According to DFT-r2SCAN, In₂PAs [#166] has an E_form of -0.12 eV atom⁻¹.
According to PBE0@PBE, a (1 1 0)-oriented rock-salt rubidium bromide surface (d_slab = 14.5 Å) has an electron affinity (EA) of 1.09 eV.
According to DFT-PBE, a (1 0 0)-oriented monoclinic InGaO₃ surface [#12] (d_slab = 6.5 Å) has a surface formation energy of 0.37 J/m².
According to DFT-PBE, an I dopant on a Te site (site 1 of 2) in Zn₅Se₂Te₃ [#22] (site fraction 1/9) has an a-axis lattice constant of 6.051 Å, a lattice parameter b of 6.047 Å, a unit-cell edge length c of 30.21 Å, an average distance from the impurity site to the 4 nearest atoms of 2.881 Å and a volumetric strain based on volume per atom of 2.078 %.
At the PW91 level, Mo6CoNiB6 [C2/m] (remark: doubtful: it includes the strain energy of another functional's geometry) shows an E_form of -0.51 eV atom⁻¹.
According to DFT-r2SCAN, a (112̄0)-oriented Cd₄SSeTe₂ surface [#160] (d_slab = 4.4 Å) has a valence band maximum below the vacuum level of 5.84 eV.
At the DFT-r2SCAN level, the (11-20) surface of BeGeAs2 [R3m] (7.6 Å film) (remark: doubtful: it includes the strain energy of another functional's geometry) shows a surface formation energy of 0.81 J/m².
According to DFT-PBE, a nanosheet of Nb₃VS₄Se₄ (remark: doubtful: the cell and its end members may not have kept one structure) has a mixing energy relative to isostructural VSSe and NbSSe sheets of 3.325 meV atom⁻¹.
According to optB88-vdW, In₄Ga₂TeSe₅ [#8] has an E_form of -0.52 eV atom⁻¹.
At the DFT-PBEsol level, a (0 0 1) slab of zirconium vanadium phosphide ZrVP [#62] (d_slab = 11.7 Å) shows a work function φ of 3.89 eV.
According to DFT-PBE, a (0001) slab of Nb-Mo compound NbMo₂ [#164] (d_slab = 8.4 Å) has a work function φ of 3.94 eV.
According to SevenNet-0 (machine-learned potential), a neutral vacant Ge site (site 1 of 2) in GeSi₄ [#160] (Si-rich limit, 30-atom supercell) has a formation energy of 2.28 eV.
According to DFT-PBEsol, Nb substituting for W in TaWCo6 [P4/mmm] (1 in 4) has a ΔE_sub of -0.45 eV.
At the DFT (LDA) level, the (11-20) surface of BeSnAs2 [R3m] (3.9 Å film) shows a calculated minimum direct band gap of 1.080 eV.
According to DFT-HSE06, B substituting for C in a sheet of C (under +2% of biaxial strain in its plane, 12.5% B) (remark: doubtful) has a work function φ of 5.61 eV.
At the revTPSS level, a nanosheet of Ge₃Sb₆Se₂STe₉ (remark: doubtful) shows an electron affinity (EA) of 4.71 eV.
According to DFT-PBE, tetragonal strontium titanate [#140] has a V/N of 12.3 Å^3/atom. Experimentally, it has a volume of 11.84 Å³/atom (diffraction).
At the DFT-PBE level, Zn substituting for Fe in L12 Ni3Fe [Pm-3m] (25% Zn) shows an a-axis lattice constant of 3.551 Å, an average distance from the impurity site to the 12 nearest atoms of 2.531 Å and a volumetric strain based on volume per atom of 0.499 %.
At the DFT-PBE level, the (0001) surface of CoTiO3 [R-3] (4.7 Å film) shows a nearest-neighbor distance averaged over all atoms of 1.863 Å, a slab thickness between the outermost nuclei of 2.476 Å and a min. internuclear distance of 1.845 Å.
At the HSE06+D3(BJ) level, a neutral vacant O site (next to 3 Al and 1 Cu) in copper indium aluminum oxide Cu₂InAlO₄ [#164] (supercell size: 32 atoms) shows a calculated widest DOS gap near the Fermi level EF of 1.464 eV and a calculated energy gap between occupied and unoccupied states of 1.464 eV.
At the PET-MAD-S 1.6 (machine-learned potential) level, a (112̄0)-oriented ZnGePAs surface [#160] (d_slab = 7.8 Å) shows a surface formation energy of 0.75 J/m².
According to MACE-MPA-0 (machine-learned potential), B1 aluminum nitride has a bulk modulus of 249 GPa. Experiment gives AlN (Fm-3m) a bulk modulus of 295 GPa (powder, diamond anvil cell equation of state).
At the DFT-PBEsol level, MgZn3O4 [P3m1] shows a calculated widest DOS gap near the Fermi level EF of 1.061 eV and a calculated energy gap between occupied and unoccupied states of 1.061 eV. Measurements on Mg0.25Zn0.75O (alloy, wurtzite, P63mc) find a band gap of 3.8 eV (film, 300 K, optical absorption).
According to DFT-PBEsol, a (1 1 0)-oriented cristobalite-like germanium diselenide surface [#122] (d_slab = 12.2 Å) has a valence band maximum below the vacuum level of 6.07 eV.